DFT results

With BEEF-vdW, we obtain for Nb3V2C2N3 in P3m1 an average DOS within approximately ±0.4 eV of the Fermi level of 0.537 states/eV per atom. Calculations on substitutional Hf on the Y site in Y₂RuFe₃ in #194 (1 of 12 replaced) with vdW-DF2 yield an average DOS within approximately ±0.4 eV of the Fermi level of 1.125 states/eV per atom, a spin polarization near the Fermi level of -18.94 %, a net magnetic moment of the simulation cell (spin only) of 23.13 μ_B and a maximum local spin moment of 1.588 μ_B. Calculations on substitutional F on the N site (site 2 of 2) in Nb₆CN₂ in #149 (1 of 6 replaced) with PBEsol yield an average DOS within approximately ±0.4 eV of the Fermi level of 0.410 states/eV per atom. Calculations on a neutral Rh vacancy in FeRh₄ZnIn₂ in #123 (simulation box of 32 atoms) with PBEsol yield an average DOS within approximately ±0.4 eV of the Fermi level of 0.467 states/eV per atom, a spin polarization near the Fermi level of -33.23 %, a net magnetic moment of the simulation cell (spin only) of 16.4 μ_B and a maximum local spin moment of 3.238 μ_B. With optB86b-vdW, we obtain for Sr₃Ag₁₁ in #12 an average DOS within approximately ±0.4 eV of the Fermi level of 0.337 states/eV per atom. With HSE06, we obtain for Cd substituting for Zn (8-fold site) in Pd4Zn2SnGe in P4/mmm (1 in 8) an average DOS within approximately ±0.4 eV of the Fermi level of 0.315 states/eV per atom. With PBEsol, we obtain for substitutional Sr on the Ba site in BaAg₂Sb₂ in #67 (1 of 6 replaced) an average DOS within approximately ±0.4 eV of the Fermi level of 0.297 states/eV per atom. Calculations on L10 NiPt in P4/mmm with r²SCAN yield an average DOS within approximately ±0.4 eV of the Fermi level of 1.027 states/eV per atom, a spin polarization near the Fermi level of -60.18 % and a maximum local spin moment of 0.963 μ_B. Experiment gives Ni0.5Pt0.5 (alloy, Fm-3m) an ordered moment of 0.28 μB (for Ni, magnetic diffuse neutron scattering). With r²SCAN+rVV10, we obtain for substitutional Ag on the Ru site in MgRuIn₂ in #63 (1 of 6 replaced) an average DOS within approximately ±0.4 eV of the Fermi level of 0.433 states/eV per atom. Calculations on LaIr4B4 in P42/n with r²SCAN yield an average DOS within approximately ±0.4 eV of the Fermi level of 0.303 states/eV per atom. With PBEsol, we obtain for rock salt InAs an average DOS within approximately ±0.4 eV of the Fermi level of 0.523 states/eV per atom. Calculations on substitutional C on the N site (next to 1 Mo and 5 Ta) in Ta₃MoN₄ in #10 (1 of 16 replaced) with r²SCAN+SOC yield an average DOS within approximately ±0.4 eV of the Fermi level of 0.320 states/eV per atom.